## seligmannite CuPbAsS3
rev-vdW-DF2 results
calculated largest E_g near the Fermi energy: 0.786 eV
calculated HOMO-LUMO gap: 0.786 eV
observed: band gap 1.31 eV (orthorhombic)

## In2Ga2P3As (P1), Al substituting for Ga (site 3 of 4), 1 in 8
HISS results
calculated largest E_g near the Fermi energy: 1.651 eV
calculated HOMO-LUMO gap: 1.651 eV

## monoclinic Zn7S4Se3 (Cm), Cd dopant on a Zn site (CdZn) (site 4 of 7), 1-in-14 replacement
RS-DDH+SOC results
calculated largest E_g near the Fermi energy: 2.583 eV
calculated HOMO-LUMO gap: 2.583 eV

## rhombohedral Ga4Al3P7 (R3), Ge dopant on a P site (GeP) (site 3 of 3), 1-in-21 replacement
DFT-HSE06 results
calculated largest E_g near the Fermi energy: 1.984 eV
calculated HOMO-LUMO gap: 0.000 eV

## PbSnS2 (R3m), Ge substituting for Sn, 1 in 7
r2SCAN+rVV10 results
calculated largest E_g near the Fermi energy: 0.592 eV
calculated HOMO-LUMO gap: 0.592 eV
observed: undoped PbSnS2 (Pnma): optical gap 1.05 eV

## Al5B2N7 (R3m), C substituting for N (site 5 of 7), 3.57% C
DFT-HSE06 results
calculated largest E_g near the Fermi energy: 2.516 eV
calculated HOMO-LUMO gap: 0.000 eV
total magnetization of the cell: 1 μ_B
largest atomic spin magnetic moment: 0.313 μ_B

## rhombohedral ordered Sc0.4Ga0.2Al0.4N (R-3m), neutral Al antisite on the Ga site (AlGa), 40-atom supercell
DD-r2SCANH results
calculated largest E_g near the Fermi energy: 2.529 eV
calculated HOMO-LUMO gap: 2.529 eV

## tetragonal K2FeGeTe4 (I-42m), Ag dopant on a Fe site (AgFe), 1-in-4 replacement
HISS results
remark: doubtful
calculated largest E_g near the Fermi energy: 1.102 eV
calculated HOMO-LUMO gap: 1.102 eV

## orthorhombic ordered Sn0.25Si0.75 (Pmmn), neutral Si antisite on the Sn site (SiSn), 32-atom supercell
DFT-HSE06 results
calculated largest E_g near the Fermi energy: 0.869 eV
calculated HOMO-LUMO gap: 0.869 eV

## Na3NbS2Se2 (Fmm2)
PBE0-1/3 results
calculated largest E_g near the Fermi energy: 3.550 eV
calculated HOMO-LUMO gap: 3.550 eV

## tetragonal Ge5Si7 (P-4m2), Sn dopant on a Si site (SnSi) (site 1 of 4), 1-in-28 replacement
DFT-PBEsol results
calculated largest E_g near the Fermi energy: 0.246 eV
calculated HOMO-LUMO gap: 0.246 eV

## LaTl2BiSe4 (P2/m)
HSEsol results
calculated largest E_g near the Fermi energy: 0.988 eV
calculated HOMO-LUMO gap: 0.988 eV

## Cs2FeNiC6N6 (Fm-3m), neutral N-on-C antisite, 32-atom cell
DFT-r2SCAN results
calculated largest E_g near the Fermi energy: 0.709 eV
calculated HOMO-LUMO gap: 0.622 eV

## monoclinic Zn6S5Se (Cm), neutral H interstitial (H_i), 36-atom supercell
DFT-HSE06 results
calculated largest E_g near the Fermi energy: 1.367 eV
calculated HOMO-LUMO gap: 1.066 eV
total magnetization of the cell: 1 μ_B
largest atomic spin magnetic moment: 0.155 μ_B

## trigonal Y2SSeH2 (P-3m1), neutral Se vacancy (VSe), 24-atom supercell
DFT-HSE06 results
calculated largest E_g near the Fermi energy: 1.260 eV
calculated HOMO-LUMO gap: 1.080 eV

## tetragonal ZnBr2 (P4_2/nmc), Bi dopant on a Zn site (BiZn), 1-in-8 replacement
rVV10 results
calculated largest E_g near the Fermi energy: 1.742 eV
calculated HOMO-LUMO gap: 0.315 eV

## WMo3SSe7 (Pm), neutral Se vacancy (site 7 of 7), 24-atom cell
MS0 results
calculated largest E_g near the Fermi energy: 0.466 eV
calculated HOMO-LUMO gap: 0.466 eV

## tetragonal ordered In0.75Ga0.25P (P-4m2), neutral In vacancy (VIn) (site 1 of 2), 32-atom supercell
DFT-HSE06 results
calculated largest E_g near the Fermi energy: 1.083 eV
calculated HOMO-LUMO gap: 0.000 eV
observed: In0.75Ga0.25P (P63mc): band gap 1.6 eV (nanostructure, 10 K, photoluminescence assigned to band-to-band emission)

## orthorhombic Mg2MnO3 (Immm), Au dopant on a Mn site (AuMn), 1-in-6 replacement
DD-r2SCANH results
calculated largest E_g near the Fermi energy: 2.319 eV
calculated HOMO-LUMO gap: 2.319 eV
total magnetization of the cell: 4 μ_B
largest atomic spin magnetic moment: 4.419 μ_B

## monoclinic SrBeF4 (P2_1/c), Al dopant on a Be site (AlBe), 1-in-8 replacement
HSEsol results
calculated largest E_g near the Fermi energy: 6.361 eV
calculated HOMO-LUMO gap: 2.414 eV
total magnetization of the cell: 1 μ_B
largest atomic spin magnetic moment: 0.089 μ_B

## GaAlSe3 (R3c)
DFT-HSE06 results
calculated largest E_g near the Fermi energy: 0.965 eV
calculated HOMO-LUMO gap: 0.965 eV

## monoclinic CaInO2Cl (C2/m), Ga dopant on an In site (GaIn), 1-in-6 replacement
DFT-HSE06 results
calculated largest E_g near the Fermi energy: 4.442 eV
calculated HOMO-LUMO gap: 4.442 eV

## C54 RuAl2, Os dopant on a Ru site (OsRu), 1-in-8 replacement
DFT-HSE06 results
remark: doubtful: the step to a band edge, which was taken from another method's bands, may not hold here
calculated largest E_g near the Fermi energy: 0.662 eV
calculated HOMO-LUMO gap: 0.662 eV
observed: undoped RuAl2 (Fddd): band gap 0.3 eV (polycrystal, 95% dense, Arrhenius fit of resistivity above 500 K)

## 3R-MoS2 (R3m), As substituting for Mo, 1 in 16
HSE06+SOC results
remark: doubtful
calculated largest E_g near the Fermi energy: 0.452 eV
calculated HOMO-LUMO gap: 0.452 eV